rhombohedral GaInSSe (space group R3m), substitutional antimony on the selenium site (Sb_Se), 1 in 7 / PBE+D3(BJ) / lattice parameter along the a axis 3.863 angstrom / c 23.62 angstrom / average bond length at the dopant site (3 nearest neighbors) 2.621 angstrom / relative change in volume per atom 0.729 %
rhombohedral Sn2Zn3MgSi2O12 (space group R3) / MACE-MPA-0+D3(BJ) (machine-learned potential) / elastic-constant Debye temperature TD 441.0 K
orthorhombic Cu-Al compound CuAl5(100) surface (space group Cmmm), 3.9 Å film / LDA / work function φ 4.25 eV
monoclinic hafnium titanium oxide (HfTiO4) (space group C2/m), (001)-oriented surface, 21.7 Å film / PBE / ionization potential 6.79 eV
tetragonal ZrAs2S6 (space group P42/m) / PBE / E_form -0.46 eV/atom
orthorhombic SnWS2Te2 (space group Imm2) / PBEsol / E_form -0.27 eV/atom
magnesium zinc telluride (MgZn2Te3), thin film exposing the (100) face, about 11 Å thick ({110} on the underlying cubic axes), with Se for the outermost Te / PBE+D4 / ionization potential 5.42 eV
trigonal Pt-Al compound Pt2Al3 (space group P-3m1) / TPSS / density of states within about 0.4 eV of the Fermi energy 0.191 states/eV per atom
trigonal Ga2NAs(11-20) surface (space group P3m1), 5.4 Å film / PBE+D3(BJ) / electron affinity χ 4.58 eV
trigonal Pt4S3Se5 (space group P3m1), substitutional iodine on the sulfur site (I_S) (site 1 of 3), 1 in 9 / LDA (remark: doubtful: it includes the strain energy of another functional's geometry) / energy of substitution 0.73 eV
cubic Mn-Fe-Ni compound MnFeNi6 (space group Fm-3m), substitutional zinc on the manganese site (Zn_Mn), 1 in 4 / LDA / density of states within about 0.4 eV of the Fermi energy 0.855 states/eV per atom / spin polarization near the Fermi level -30.80 % / net spin magnetisation per cell 34.37 μ_B / largest local spin magnetic moment μ_spin 3.288 μ_B
orthorhombic magnesium zinc oxide (MgZn3O4) (space group Amm2) / HSE06 / theoretical maximum bandgap in the neighbourhood of the Fermi energy 2.909 eV / theoretical highest occupied to lowest unoccupied eigenvalue gap 2.909 eV; vs experimental value: MgZn3O4 (alloy, P63mc): band gap 3.83 eV (film, optical absorption)
tetragonal PbLi4Se2I2 (space group P4/mmm) / PBE / bulk modulus B0 23 GPa
Mo2S3Te, sheet / LAK / ionization potential 5.58 eV
monoclinic Te5Se (space group P2), substitutional antimony on the tellurium site (Sb_Te) (site 3 of 3), 1 in 20 / PBE / lattice parameter along the a axis 5.770 angstrom / unit-cell edge length b 4.533 angstrom / c 7.623 angstrom / average bond length at the dopant site (2 nearest neighbors) 2.918 angstrom / relative change in volume per atom -0.899 %
monoclinic TiZrSe2Te2 (space group P2/m), neutral zirconium vacancy (V_Zr), under -0.8% of biaxial strain in the (001) plane (on the ordered crystal's own axes), 24-atom cell, from the pure elements / revTPSS (remark: doubtful: it includes the strain energy of another functional's geometry) / formation energy 4.63 eV